Computed values

formula; symmetry; functional; mean atomic volume [A^3/atom]; experimental value
BeV2O6; C2; r2SCAN+rVV10; 17.9; -
CsRb3AuSb; Cmcm; DFT (r2SCAN); 42.6; -
Nb3In; Fm-3m; DFT (r2SCAN); 18.8; Nb3In (Pm-3n): volume 18.64 Å³/atom (diffraction)
LiAl(CN2)2; C2/c; DFT (r2SCAN); 9.9; -
Ba2ReO5(CN); P4mm; r2SCAN+rVV10; 16.9; -
TlSbP2Se6; Pc; r2SCAN+rVV10; 27.1; -
Zn2F5; Cmmm; DFT (PBEsol); 13.6; -
ruthenium monoboride (RuB); P-6m2; DFT (r2SCAN); 10.1; -
Te2Se; C2; rev-vdW-DF2; 30.1; -
CsMgBr3; P63/mmc; DFT (r2SCAN); 33.2; -
LiMg2Ga; P6_3/mmc; DFT (r2SCAN); 19.4; LiMg2Ga (Fm-3m): volume 17.72 Å³/atom (diffraction)
Mg3Ti5C2O4; P3m1; DFT (r2SCAN); 10.9; -